In the lab, ZnS0.4Se0.6 (alloy, F-43m) shows a band gap of 2.83 eV (film, optical transmittance). Within HSE06, tetragonal Zn5S2Se3 [I-4m2] ((100) in-plane biaxial strain of +1%) is found to have a theoretical direct gap Eg,dir of 2.437 eV. calcite (calcium carbonate) (biaxially strained by +1.6% in the (0001) plane, cell otherwise fixed) was studied in PBE, where its theoretical direct gap Eg,dir equals 5.202 eV.